Simulation summary

formula, space group, case, experiment, method, V/N [Å³/atom]
HfTiS4, P-3m1, +2.4% biaxial strain in the (0001) plane, -, r²SCAN+rVV10, 22
trigonal Sn₂S₃Te, P3̄m1, -, -, MACE-MPA-0+D3(BJ) (machine-learned potential), 24
Ni5GeSn, P4/mmm, -, -, TM, 13
orthorhombic Ga₂NSb, Pmc2₁, P = 8 GPa, -, DFT-HSE06, 17
HgTe, F-43m, -, volume = 33.85 Å³/atom (diffraction), TM, 35
tetragonal TiVW intermetallic, I4mm, -, -, DFT-PBEsol, 15
Zr6RhNi, Pm-3, -, -, DFT (LDA), 19
RbScGeBr6, P312, -, -, DFT-r2SCAN, 37